Computed values

Task: estimate the SCAN+rVV10 result for As on the Se site in ordered CaSe₀.₂₅Te₀.₇₅ (space group Cmmm, no. 65) (1-in-4 replacement) (remark: doubtful: it includes the strain energy of another functional's geometry).
Answer: substitution energy E_sub 2.97 eV

Task: estimate the SevenNet-l3i5 (machine-learned potential) result for Ni on the Ru site in WMoRu₃Co₃ (space group P6̄m2, no. 187) (1-in-9 replacement).
Answer: substitution energy E_sub 0.08 eV

Task: estimate the DFT (PBEsol) result for Li₃AgHg₂Si₂Se₈ (space group P1, no. 1).
Answer: mean atomic volume 24.1 Å3/atom

Task: estimate the DFT (r2SCAN) result for a La₃Fe₂B₂N₃(100) slab (space group I4/mmm, no. 139) (film 3.6 angstroms in thickness).
Answer: net spin moment 0.63 μB/atom

Task: estimate the hybrid DFT (HSE06) result for Cd on the In site (site 1 of 2) in In₄BSb₅ (space group Cm, no. 8) (1-in-12 replacement).
Answer: electronic DOS in a window of about ±0.4 eV centered on the Fermi energy 0.165 states/eV per atom

Task: estimate the DFT (r2SCAN) result for a W₂P₃(001) slab (space group C2/m, no. 12) (film 7.6 angstroms in thickness).
Answer: electronic DOS in a window of about ±0.2 eV centered on the Fermi energy 0.583 states/eV per atom

Task: estimate the DFT (PBEsol) result for the (110) surface of MgO2 (space group Pa-3) (3.4 Å film).
Answer: IP 5.85 eV

Task: estimate the HSE03 result for NiAgIn4 (space group P4/mmm).
Answer: electronic DOS in a window of about ±0.4 eV centered on the Fermi energy 0.346 states/eV per atom

Task: estimate the r2SCAN+SOC result for In on the Zn site in ScHfRhZn (space group P4mm, no. 99) (1-in-8 replacement) (remark: doubtful: it includes the strain energy of another functional's geometry).
Answer: substitution energy E_sub 0.04 eV

Task: estimate the DFT (PBEsol) result for Ba substituting for La (20-fold site) in LaCo4B (space group P6/mmm) (1 in 6).
Answer: electronic DOS in a window of about ±0.4 eV centered on the Fermi energy 1.141 states/eV per atom, spin polarization around the Fermi energy -55.55 %, total spin magnetic moment of the cell 20.51 μ_B and largest single-site spin moment (m_max) 1.648 μ_B

Q: What does DD-PBE0 give for Se on the As site in Cs₂GeAs₂ (space group Ibam, no. 72) (1-in-12 replacement)?
A: The calculated maximum gap around the Fermi energy is 1.003 eV, the calculated energy of the lowest unoccupied state relative to the highest occupied state is 1.003 eV, the total spin magnetic moment of the cell is 1 μ_B and the largest single-site spin moment (m_max) is 0.176 μ_B.

Q: What does r2SCAN+rVV10 give for dinickel silicide (space group Pmmn, no. 59)?
A: The calculated energy gap is 0.00 eV.
When Ni2Si (Pnma) is measured, the band gap is 0 eV (metallic, no gap).

Task: estimate the r2SCAN+D3(BJ) result for SbAt₃ (space group R3̄, no. 148).
Answer: stiffness matrix element C33 20.09 GPa, stiffness matrix element C44 5.91 GPa and Poisson's ratio ν_H in the Hill approximation 0.260

Q: What does DFT (PBEsol) give for Ca₃AgAu₂PSb₂ (space group Amm2, no. 38)?
A: The mean atomic volume is 22.1 Å3/atom.

Task: estimate the DFT (r2SCAN) result for a neutral H interstitial in SrSnO3 (space group P21/m) (30-atom cell).
Answer: calculated maximum gap around the Fermi energy 1.692 eV and calculated energy of the lowest unoccupied state relative to the highest occupied state 0.405 eV
Experimentally, undoped SrSnO3 (Pnma) has a band gap of 4.1 eV.

Task: estimate the DFT (r2SCAN) result for beta-uranium disilicide (space group P6/mmm, no. 191) (remark: doubtful: it includes the strain energy of another functional's geometry).
Answer: ΔH_f -0.37 eV per atom
In the lab, USi2 (phase not stated) shows a formation enthalpy of -31.2 kcal/mol (298 K).